formula & symmetry & case & functional & result & experiment \\
\hline
monoclinic Ag10AlCd & C2/m & - & r²SCAN & density of states within about 0.4 eV of the Fermi level 0.267 states/eV per atom; energy of mixing from Ag5Al and Ag5Cd in the C2/m structure 1.420 meV/atom & - \\
eta-CCr3Nb3 & - & tungsten dopant on a niobium site (WNb), 1 in 12 & GGA-PBEsol & density of states within about 0.4 eV of the Fermi level 0.850 states/eV per atom & - \\
Zr3Ti2N5 & I4/mmm & - & r²SCAN & density of states within about 0.4 eV of the Fermi level 0.405 states/eV per atom & - \\
cubic Fe4ScTa & F-43m & - & HSE & density of states within about 0.4 eV of the Fermi level 0.310 states/eV per atom; spin polarisation near the Fermi level 45.86 %; largest spin moment on one atom 2.853 μB & Fe4ScTa (alloy, P63/mmc): ordered moment = 0.38 μB (for Fe, 1.5 K, neutron powder diffraction) \\